{"formula": "Ni2GeSi", "sg": "P21", "case": "(001) surface, 13.7 Å film", "xc": "DFT-LDA", "density of states within about 0.2 eV of the Fermi level [states/eV per atom]": 0.422}
{"formula": "ordered Cd₀.₅Zn₀.₅Se₀.₅S₀.₅", "sg": "Pmm2", "case": "As(S) center, sublattice concentration 1/8", "xc": "GGA-PBE", "lattice constant a [Å]": 4.085, "lattice constant b [Å]": 4.128, "lattice constant c [Å]": 5.896, "mean distance from the doped site to its 4 nearest neighbours [Å]": 2.519, "change in volume per atom [%]": 0.777}
{"formula": "Th2Ga", "sg": "I4/mcm", "case": "(100) surface, 11.2 Å film", "xc": "r2SCAN meta-GGA", "surface energy [J/m2]": 1.54}
{"formula": "ordered Ga₀.₂₅Al₀.₇₅P₀.₂₅Sb₀.₇₅", "sg": "Pm", "xc": "GGA-PBEsol", "hole mass (harmonic mean over directions) [m_e]": 0.198, "shear modulus (Hill average) [GPa]": 31.49, "Young's modulus (Hill average) [GPa]": 80.26, "highest zone-centre vibration of the computed cell [cm⁻¹]": 384.7, "Poisson's ratio (Hill average)": 0.274, "Vickers hardness (empirical estimate) [GPa]": 4.756}
{"formula": "Zn₄MgCdO₆", "sg": "R3", "xc": "GGA-PBEsol", "hole mass (harmonic mean over directions) [m_e]": 0.475, "energy of mixing from CdZn5O6 and CdMg5O6 in the R3 structure [meV/atom]": -1.505}
{"formula": "Al₃GaIn₂As₆", "sg": "C2/m", "case": "Cd(In) center, sublattice concentration 1/6", "xc": "r2SCAN meta-GGA", "density of states within about 0.4 eV of the Fermi level [states/eV per atom]": 0.343}
{"formula": "ordered W₀.₅Mo₀.₅SeTe", "sg": "P6̄m2", "case": "v(W)⁰ center, supercell size: 24 atoms, reference: pure elements", "xc": "PET-OMat-S (machine-learned potential)", "remark": "doubtful: it includes the strain energy of another functional's geometry", "formation energy [eV]": 3.97}
{"formula": "Al₂Hf₆CN", "sg": "C2/m", "xc": "GGA-PBEsol", "density of states within about 0.4 eV of the Fermi level [states/eV per atom]": 0.533, "energy of mixing from Hf3AlN and Hf3AlC in the Cmcm structure [meV/atom]": 0.024}
{"formula": "ordered W₀.₅Mo₀.₅S₂", "sg": "P6̄m2", "case": "As(S) center (next to 3 W), sublattice concentration 1/16", "xc": "r2SCAN+rVV10", "substitution energy [eV]": 2.24}
{"formula": "RuZrBa₂O₆", "sg": "C2/m", "xc": "GGA-PBE", "density of states within about 0.4 eV of the Fermi level [states/eV per atom]": 0.204, "spin polarisation near the Fermi level [%]": -35.89, "largest spin moment on one atom [μB]": 1.380}
{"formula": "Sb3GaSe4Te2", "sg": "Cm", "case": "sheet, 1 layer", "xc": "rev-vdW-DF2", "formation energy [eV/atom]": -0.17}
{"formula": "La3Sc", "sg": "Pm-3m", "xc": "GGA-PBEsol", "remark": "doubtful", "energy of mixing from La and Sc in the Fm-3m structure [meV/atom]": 10.41}
{"formula": "ordered Hf₀.₇₅Zr₀.₂₅O₂", "sg": "P2/m", "case": "v(O)⁰ center (site 4 of 4), supercell size: 24 atoms, reference: pure elements", "xc": "GGA-PBE", "formation energy [eV]": 6.86}
{"formula": "Ni₃CoSi₈", "sg": "Pm3̄m", "case": "v(Ni)⁰ center, supercell size: 24 atoms, reference: pure elements", "xc": "PET-OMat-S (machine-learned potential)", "formation energy [eV]": 2.54}
{"formula": "monoclinic Ag₂Te (001)", "case": "3.8 Å thick film", "xc": "PBE+D4", "remark": "doubtful: it includes the strain energy of another functional's geometry", "surface energy [J/m2]": 0.79}
{"formula": "Bi2InSbTe6", "case": "neutral Te vacancy (next to 2 Bi and 1 In) in a sheet, 20-atom cell, from the pure elements", "xc": "r2SCAN meta-GGA", "formation energy [eV]": 1.39}
{"formula": "Al₄Ni", "sg": "R3̄m", "xc": "GGA-PBE", "theoretical band gap [eV]": 0.00}
{"formula": "MoTaSe₄", "case": "2D sheet", "xc": "GGA-PBE", "work function [eV]": 5.41}
{"formula": "fcc Li (001)", "case": "10.8 Å thick film", "xc": "GGA-PBEsol", "work function [eV]": 3.16, "experiment": "Li (Im-3m): work function = 2.93 eV"}
{"formula": "CoFeTi₂", "sg": "P4/mmm", "case": "Mn(Co) center, x_Mn = 12.5%", "xc": "GGA-PBE", "density of states within about 0.4 eV of the Fermi level [states/eV per atom]": 0.666, "spin polarisation near the Fermi level [%]": 36.01, "net spin moment of the cell [μB]": 5.636, "largest spin moment on one atom [μB]": 0.826}
{"formula": "zinc-blende CdS (110)", "sg": "F4̄3m", "case": "8.2 Å thick film", "xc": "r2SCAN meta-GGA", "surface energy [J/m2]": 0.45}
{"formula": "W₂Ta (001)", "sg": "Fmmm", "case": "6.8 Å thick film", "xc": "GGA-PBE", "work function [eV]": 4.96}
{"formula": "ordered MoSe₁.₇₅S₀.₂₅", "case": "v(Mo)⁰ center (next to 6 Se) in a sheet, 36 atoms per supercell", "xc": "GGA-PBE", "largest spin moment on one atom [μB]": 0.167}
{"formula": "ordered Ge₀.₅Si₀.₅O₂", "sg": "Cmmm", "xc": "HSE03", "theoretical smallest direct gap [eV]": 4.280}
{"formula": "W₂Hf₂C₃", "sg": "R3̄m", "case": "C(Hf)⁰ center, supercell size: 28 atoms, reference: pure elements", "xc": "SevenNet-0 (machine-learned potential)", "formation energy [eV]": 2.99}
{"formula": "ordered Hg₀.₄Mg₀.₆S₀.₈Se₀.₂ (112̄0)", "sg": "R3m", "case": "6.2 Å thick film", "xc": "RPBE", "electron affinity [eV]": 3.52}
{"formula": "wurtzite AlAs (101̄0)", "case": "17.4 Å thick film", "xc": "WC", "electron affinity [eV]": 3.87, "experiment": "AlAs (F-43m): electron affinity = 3.5 eV (300 K)"}
{"formula": "NiCo₃SiGe", "sg": "Pm", "xc": "r2SCAN meta-GGA", "formation energy [eV/atom]": -0.24}
{"formula": "AgPS₃", "sg": "C2/m", "xc": "HSE06@PBE", "theoretical band gap [eV]": 2.46}
{"formula": "Cd₂MgCl₆", "sg": "P3̄1m", "xc": "revPBE+D3(BJ)", "theoretical smallest direct gap [eV]": 4.072}
{"formula": "HgSbSe₃", "case": "2D sheet", "xc": "GGA-PBE", "hole mass (harmonic mean over directions) [m_e]": 0.275}
{"formula": "Mo₂W", "sg": "P3̄m1", "xc": "GGA-PBE", "lattice constant a [Å]": 4.478, "lattice constant c [Å]": 2.744, "density [g/cm³]": 13.09, "mean distance to the nearest neighbour [Å]": 2.741, "shortest distance between two atoms [Å]": 2.739}